- hexagonal GaZr$_2$ (10-10) in P6$_3$/mmc, 8.3 Å thick film: PBEsol surface energy 2.07 J/m2
- tetragonal Ir$_2$Ru$_7$Nb$_3$ in P-4m2: r2SCAN+SOC density of states within about 0.4 eV of the Fermi level 0.938 states/eV per atom
- YPd3Au4 in I4/mmm, (100) surface, 4.1 Å film: HSE06 work function 4.54 eV
- HfNb2Si2 in P4/mbm, (100) surface, 3.4 Å film: HSE06 calculated band gap 0.00 eV
- tetragonal Ga$_3$Rh (100) in P4$_2$/mnm, 12.9 Å thick film: r2SCAN mean distance to the nearest neighbour 2.437 Å, distance between the film's outermost nuclei 11.74 Å, shortest distance between two atoms 2.350 Å
- TiS in P63/mmc, In substituting for Ti, 1 in 18: r2SCAN lattice constant a 3.285 Å, lattice constant c 6.497 Å, mean distance from the doped site to its 6 nearest neighbours 2.669 Å, change in volume per atom 2.373 %
- Ti4CuAl3 in R3m: PET-OMAD-S (machine-learned potential) elastic constant C11 143.4 GPa, elastic constant C12 88.27 GPa, elastic constant C13 67.28 GPa, elastic constant C33 215.3 GPa, elastic constant C44 23.33 GPa
- monoclinic Sr$_3$Si$_2$As$_4$ (001) in C2/c, 12.4 Å thick film: r2SCAN ionization potential 4.28 eV
- monoclinic BiSnIn$_2$Au$_2$ in Cm: r2SCAN+SOC density of states within about 0.4 eV of the Fermi level 0.394 states/eV per atom
- B2 RhGa in Pm-3m, neutral Ga vacancy, 32-atom cell, Rh-rich: r2SCAN formation energy -0.75 eV
- monoclinic Pd$_2$CaP$_2$ in P2/m, neutral point defect P$_{\mathrm{Pd}}$ (site 2 of 2), 30-atom cell, μ$_i$ = μ$_i$(pure element): optB88-vdW (remark: doubtful: it includes the strain energy of another functional's geometry) formation energy 2.12 eV
- rhombohedral Ga$_3$Ni$_4$Mg in R-3m, point defect In$_{\mathrm{Ga}}$ (8-fold site), 1 of 12 replaced: r2SCAN lattice constant a 4.132 Å, lattice constant c 20.24 Å, mean distance from the doped site to its 8 nearest neighbours 2.583 Å, change in volume per atom 1.719 %
- tetragonal Pd$_5$Ti$_3$ in P4/mmm, point defect Be$_{\mathrm{Pd}}$ (next to 2 Pd and 8 Ti), 5% Be-doped: r2SCAN density of states within about 0.4 eV of the Fermi level 0.669 states/eV per atom
- CuGe2P3 in Cc: PBEsol lowest optical phonon at the zone centre (negative if imaginary) 75.09 cm⁻¹
- trigonal Al$_3$Ga$_2$InN$_6$ in P31m: r2SCAN calculated widest gap near the Fermi level 2.625 eV, calculated gap between filled and empty levels 2.625 eV
- Ca6Sc2N2BiSb3 in C2: PET-OMat-S (machine-learned potential) volume 24.8 Å³/atom
- hexagonal HfBe$_2$ (11-20) in P6/mmm, 15.1 Å thick film: optB86b-vdW (remark: doubtful: it includes the strain energy of another functional's geometry) surface energy 2.80 J/m2
- orthorhombic Ti$_3$Zr$_2$C$_4$N in Immm: r2SCAN formation energy -1.21 eV/atom
- rhombohedral ZnHg$_2$MgS$_4$ (11-20) in R3m, 6.0 Å thick film: HISS ionization potential 6.76 eV
- Y4AgZn in P4/mmm, (110) surface, 5.0 Å film: PBEsol work function 3.14 eV
- orthorhombic PbIn$_3$Ru$_2$ in Fmmm: HSE06 formation energy -0.03 eV/atom
- monoclinic SnLa$_2$SrO$_6$ in P2$_1$/c, point defect In$_{\mathrm{Sn}}$, 1 of 4 replaced: r2SCAN+rVV10 net spin moment of the cell 1 μB, largest spin moment on one atom 0.154 μB
- orthorhombic Zn$_3$Ag$_4$ in Cmmm, neutral point defect Vac$_{\mathrm{Ag}}$ (15-fold site), 28-atom host supercell: OFR2 density of states within about 0.4 eV of the Fermi level 0.321 states/eV per atom
- cubic In$_2$Si$_2$O$_7$ in Fd-3m: HSE06 lattice constant a 9.411 Å [measured: a = 9.413 Å (powder, X-ray diffraction)]
- tetragonal Ag$_8$Sc (110) in I4/mmm, 18.3 Å thick film: r2SCAN+SOC calculated band gap 0.00 eV
- orthorhombic ZrClBr$_2$ in Cmcm: vdW-DF2 formation energy -1.89 eV/atom
- Cs2In2As2O in C2/m, Te substituting for As, 1 in 8: PBEsol (remark: doubtful: the k-mesh, or the interpolation on it, may be too coarse) substitution energy -0.06 eV
- tialite (TiAl$_2$O$_5$), point defect Zr$_{\mathrm{Ti}}$, 1 of 6 replaced: PBEsol substitution energy -0.37 eV
- monoclinic WBa$_2$O$_3$F$_4$ in Cc, point defect Br$_{\mathrm{O}}$ (site 3 of 3), 1 of 12 replaced: r2SCAN net spin moment of the cell 1 μB, largest spin moment on one atom 0.327 μB
- monoclinic SnZnCs$_2$Te$_3$Se in Cm: PET-OMat-S (machine-learned potential) transverse speed of sound in a polycrystal 1.183 km/s, elastic Debye temperature 115.8 K
- orthorhombic PbSbO$_2$I in Cmcm: r2SCAN (remark: doubtful: two programs disagree under PBEsol) electron effective mass 0.36 m_e
- tetragonal UNI in P4/nmm, two-dimensional structure, 1-layer: rVV10+SOC largest spin moment on one atom 1.688 μB, largest orbital moment on one atom, in size 1.803 μB